First-principles data

We ran r²SCAN on Si3Ge2Sn in Cm and found that its calculated electronic band gap is 0.40 eV.
When orthorhombic Ti3CoRu2Si3 in Amm2 is calculated with DFT-LDA, the calculated electronic band gap is 0.00 eV.
We ran r²SCAN on the (100) face of tetragonal V8Ni in I4/mmm (film thickness 8.7 Å) and found that its calculated electronic band gap is 0.00 eV.
When the (110) face of tetragonal Ti3Fe2Pd in P4/mmm (film thickness 10.1 Å) is calculated with r²SCAN, the calculated electronic band gap is 0.00 eV.
We ran HSE on the (100) surface of WMnNi2 in I4/mmm (7.1 Å film) and found that its calculated electronic band gap is 0.00 eV.
We ran DFT-LDA on a (110) film of Sc2NiAl (about 9 Å thick, with Ga for the outermost Al) and found that its calculated electronic band gap is 0.00 eV.
We ran GW (G₀W₀@r²SCAN) on the (100) face of orthorhombic Ca2HfO4 in Pbam (film thickness 8.5 Å) and found that its calculated electronic band gap is 3.98 eV.
When triclinic Hf2NbSe3Te3 in P1 is calculated with HISS, the calculated electronic band gap is 0.00 eV.
We ran optB88-vdW on a (110)-oriented film of YScAgCu (with a thickness of about 10 Å) and found that its calculated electronic band gap is 0.00 eV.
We ran HSE on a (010)-oriented film of niobium subcarbide (Nb2C) (thickness ~8 Å, V replacing the outermost Nb atoms) and found that its calculated electronic band gap is 0.00 eV.
When tetragonal SrPtAuSn2 in P4/nmm is calculated with HSE, the calculated electronic band gap is 0.00 eV.
We ran HSE on the (11-20) face of trigonal In2GaPSb2 in P3m1 (film thickness 4.4 Å) and found that its calculated electronic band gap is 1.89 eV.
We ran GGA-PBEsol on the (11-20) face of hexagonal RbLuO2 in P63/mmc (film thickness 6.8 Å) and found that its calculated electronic band gap is 1.90 eV.
When a (001)-oriented film of AuBi (thickness ~12 Å, Cu replacing the outermost Au atoms) is calculated with HSE12s+SOC, the calculated electronic band gap is 0.00 eV.
We ran optB88-vdW on a (110)-oriented film of Zr3Ag5 (thickness ~7 Å, Au replacing the outermost Ag atoms) and found that its calculated electronic band gap is 0.00 eV.
We ran GGA-PBEsol on the (110) face of tetragonal YScRhPt in P4mm (film thickness 4.7 Å) and found that its calculated electronic band gap is 0.00 eV.
When tetragonal YNpH4 in P4/mmm is calculated with HSE, the calculated electronic band gap is 0.00 eV.
We ran r²SCAN on the (100) face of tetragonal SrNbIr in P4/nmm (film thickness 6.8 Å) and found that its calculated electronic band gap is 0.00 eV.
We ran HSEsol on a (110)-oriented film of aluminium selenide (Al2Se3) (thickness ~7 Å, Te replacing the outermost Se atoms) and found that its calculated electronic band gap is 2.57 eV.
When the (110) face of tetragonal NiFe in I41/amd (film thickness 9.9 Å) is calculated with HSE12s, the calculated electronic band gap is 0.00 eV.
We ran HSE12s on the (100) face of orthorhombic BeHgS2 in Pna21 (film thickness 6.4 Å) and found that its calculated electronic band gap is 3.07 eV.
We ran GGA-PBEsol on the (11-20) face of trigonal In2Al2NP3 in P3m1 (film thickness 7.7 Å) and found that its calculated electronic band gap is 1.18 eV.
We ran HSE on Ti2VSn in P4/mmm and found that its calculated electronic band gap is 0.00 eV.
We ran HSE on the (010) face of monoclinic ordered Cd0.25Zn0.75Te in Cm (film thickness 6.5 Å) and found that its calculated electronic band gap is 2.44 eV.
When a (10-10)-oriented film of Na3Ba3AsSb2 (slab thickness of about 7 Å, indexed in the ordered cell, Ba atoms nearest the surface replaced with Ca) is calculated with GGA-PBEsol, the calculated electronic band gap is 0.16 eV.
We ran r²SCAN on the (010) face of monoclinic LaAsP in P21/c (film thickness 13.4 Å) and found that its calculated electronic band gap is 0.00 eV.
We ran GGA-PBEsol on Li3MoO3F3 in R3 and found that its calculated electronic band gap is 4.03 eV.
In the lab, Ba2IrO4 (I4/mmm) shows a band gap of 0.11 eV (film, 295 K, optical absorption edge). We ran HSE on the (100) face of tetragonal Ba2IrO4 in I4/mmm (film thickness 10.0 Å) and found that its calculated electronic band gap is 0.00 eV.
We ran GGA-PBEsol on the (010) face of monoclinic LaPd2Sn2 in C2/m (film thickness 6.8 Å) and found that its calculated electronic band gap is 0.00 eV.
In experiments on bulk MoC0.5 (alloy, β, hexagonal, P63/mmc), the band gap is 0 eV (a metal, no gap). When the (010) face of orthorhombic dimolybdenum carbide (Mo2C) in Pnnm (film thickness 10.4 Å) is calculated with HISS, the calculated electronic band gap is 0.00 eV.
We ran HSE on a (010) film of Sc3As2S (about 8 Å thick) and found that its calculated electronic band gap is 0.00 eV.
When monoclinic NiCu4Al2 in Cm is calculated with mTASK, the calculated electronic band gap is 0.00 eV.